First-principles data

Ta3WC4 [Amm2] / DFT (LDA) / DOS near EF (about ±0.2 eV): 0.494 states/eV per atom
GaMgTlCl6 [P312] / vdW-DF2 / B0: 22 GPa
Pd4Zr3As4 [I-42m] / DFT-r2SCAN / electron effective mass m*: 0.43 m_0
Mg5HgSe4Te2 [P3m1] / r2SCAN+rVV10 / cell volume per atom: 29 Å3/atom
LuCsS2 [P63/mmc] / DFT-r2SCAN / calculated smallest direct gap: 3.277 eV
CdK2Br2Cl2 [C2/m], -2.25% biaxial strain in (001), no Poisson relaxation / DFT-HSE06 / calculated smallest direct gap: 4.855 eV / strain energy: 4.084 meV per atom / mean biaxial stress (tension positive): -0.970 GPa
HgO [P63mc] / PET-OMat-S (machine-learned potential) / cell volume per atom: 19 Å3/atom; vs expt.: HgO (Imm2): volume 16.13 Å³/atom (diffraction)
ZnGePAs [R3m] / DFT-PBEsol (remark: metallic, and in good metals electrons carry most of the heat; the lattice part leaves out scattering by electrons, so may be too high) / minimum optical phonon frequency ω_min at the Γ point (imaginary modes negative): 64.39 cm-1 / lattice thermal conductivity at 300 K, averaged over x, y and z: 20.37 W m⁻¹ K⁻¹ / κL perpendicular to c at 300 K: 24.25 W m⁻¹ K⁻¹ / lattice thermal conductivity κL along c at 300 K: 12.61 W m⁻¹ K⁻¹ / Tr(κL)/3 at 300 K with zero isotopic mass variance: 21.61 W m⁻¹ K⁻¹
ZnZr2N [R-3m] / PET-MAD-S 1.6 (machine-learned potential) / cell volume per atom: 16 Å3/atom
InYAgNaI6 [R3], ε_biax = -2% in the (0001) plane / DFT-r2SCAN (remark: without LO-TO splitting) / highest phonon wavenumber at q = 0 (without LO–TO splitting): 162 cm-1
AuYTe2 [R-3m] / DFT-PBEsol / B0: 38 GPa
Cu2TiSnO6 [Pmm2] / HSE06+D3(BJ) (remark: not the ground state) / calculated electronic band gap: 3.1 eV
Sc3Y2N5 [C2/m] / DFT-r2SCAN (remark: without LO-TO splitting) / highest phonon wavenumber at q = 0 (without LO–TO splitting): 613 cm-1
ZnPt3 [Cmmm] / PET-OMat-S (machine-learned potential) / formation energy: -0.3 eV/atom
MgCu2In2S5 [Cm], +4.5% biaxial strain in the (010) plane, other dimensions held / PET-OMAD-S+D3(BJ) (machine-learned potential) (remark: without LO-TO splitting) / highest phonon wavenumber at q = 0 (without LO–TO splitting): 340 cm-1
SnNiGe [F-43m] / optB88-vdW / formation energy: -0.1 eV/atom